Calculations on Nb4CS3 (#156) with LDA yield a density of states within about 0.4 eV of the Fermi level of 0.628 states/eV per atom.
Calculations on ZrHf2SiO8 (#119) (in the Hf2TiSiO8 lattice) with RPBE yield a mean electron effective mass of 0.70 electron masses.
With MACE-MPA-0 (machine-learned potential), we obtain for Ni3Pt3Fe2 (#12) ((001) in-plane biaxial strain of +2%, no out-of-plane cell relaxation) an energy relative to the unstrained cell of 14.76 meV/atom and a mean in-plane stress, positive in tension of 8.453 GPa.
Calculations on SnHfO4 (#115) (pressurized to 20 GPa) with GGA-PBE yield a volume of 10.5 Å³ per atom.
With GFN1-xTB (tight binding), we obtain for a sheet of NbSSe (+3% biaxial strain in its plane) (remark: without LO-TO splitting) a highest zone-center phonon frequency of 298 cm⁻¹.
Calculations on ZnHgSe2 (#156) ((0001) plane strained biaxially by +0.5%) with GGA-PBEsol yield an energy relative to the unstrained cell of 0.309 meV/atom and a mean in-plane stress, positive in tension of 0.451 GPa.
Calculations on Ba2PCl (R-3m) with LDA yield a calculated band gap of 0.84 eV.
With GFN1-xTB (tight binding), we obtain for tungsten trisulfide (#221) ((111) plane strained biaxially by -2.4%) (remark: without LO-TO splitting) a highest zone-center phonon frequency of 477 cm⁻¹.
Calculations on GeInSb3S7 (#156) (in the GeBiSb3S7 lattice) with B3LYP yield a calculated smallest direct gap of 1.560 eV.
Calculations on an isolated sheet of GeSb2SeTe3 with HSE (remark: doubtful) yield an ionization potential of 5.29 eV.
Calculations on Al2PSb (P3m1) (-1% uniaxial strain along [11-20]) with GGA-PBEsol yield a volume of 24.4 Å³ per atom.
With MACE-MPA-0 (machine-learned potential), we obtain for Cd2AgAu (#225) (in the AuAgZn2 lattice) (remark: without LO-TO splitting) a highest zone-center phonon frequency of 192 cm⁻¹.
With rev-vdW-DF2, we obtain for MoPI (#187) a formation energy of 0.02 eV per atom.
With GGA-PBE, we obtain for BaPSe3 (#14) (remark: doubtful: it includes the strain energy of another functional's geometry) a formation energy of -1.01 eV per atom.
Calculations on Zn4S2SeTe (P1) (P1 order with 54% unlike pairs) with GGA-PBE yield a formation energy of -0.66 eV per atom.
Calculations on CsNaSe (#129) with GGA-PBEsol yield a volume of 36.8 Å³ per atom. As measured, it has a volume of 33.56 Å³/atom (diffraction).
Calculations on Co2WMoO8 (P2) with PET-OMat-S (machine-learned potential) yield a volume of 11.3 Å³ per atom.
Calculations on Pb2Cd2S3Se (#156) (in the Cd2Hg2S3Se lattice) with PBE0 yield a calculated smallest direct gap of 2.722 eV.
Calculations on Li5Ca (#191) with GGA-PBEsol yield a formation energy of 0.02 eV per atom.
With rev-vdW-DF2, we obtain for Ge2BiSbS5 (#160) a density of states within about 0.2 eV of the Fermi level of 0.139 states/eV per atom.
Calculations on Hf6TaB7 (C2/m) (on the lattice of Hf6TaC7) with GGA-PBE yield a mean distance to the nearest neighbour of 2.289 Å and a mean distance from the B site to its 6 nearest neighbours of 2.310 Å.
Calculations on Li2La2Hf3Se10 (I4/mmm) (at 4 GPa) with GGA-PBEsol yield a lattice constant a of 5.062 Å, a lattice constant c of 29.30 Å, a density of 7.154 g/cm³, a mean distance to the nearest neighbour of 2.601 Å and a mean distance from the Hf site to its 6 nearest neighbours of 2.575 Å.
Calculations on a sheet of NbReS4 with HSE06@PBE yield an ionization potential of 6.01 eV.
Calculations on NbFeSb (F-43m) with SevenNet-l3i5 (machine-learned potential) (remark: without LO-TO splitting) yield a highest zone-center phonon frequency of 219 cm⁻¹.
Calculations on SnAl2O5 (#63) with GGA-PBEsol yield a volume of 11.1 Å³ per atom.
Calculations on silica (#139) with BKS (force field) yield a volume of 17.5 Å³ per atom. In experiments on SiO2 (P3121), the volume is 12.58 Å³/atom (diffraction).
With SevenNet-0 (machine-learned potential), we obtain for Ge2Si9C (#156) ((0001) in-plane biaxial strain of +1.6%, no out-of-plane cell relaxation) an energy relative to the unstrained cell of 5.107 meV/atom and a mean in-plane stress, positive in tension of 2.575 GPa.
Calculations on NbScCa2O6 (#123) with PBE0 yield a calculated band gap of 3.24 eV.
Calculations on AlGaN2 (#156) ((0001) in-plane biaxial strain of -2.4%, no out-of-plane cell relaxation) with r²SCAN yield an energy relative to the unstrained cell of 22.90 meV/atom and a mean in-plane stress, positive in tension of -14.23 GPa.
Calculations on In2TeS (P21/m) with GGA-PBEsol (remark: doubtful: the gap is so narrow that the bands may be inverted) yield a mean electron effective mass of 0.25 electron masses.
Calculations on AlInPSb (#25) ((010) plane strained biaxially by -0.75%) with HSE yield a calculated band gap of 0.78 eV.
Calculations on Hf2S3Te (P3m1) with GGA-PBE (remark: doubtful: it includes the strain energy of another functional's geometry) yield a formation energy of -1.24 eV per atom.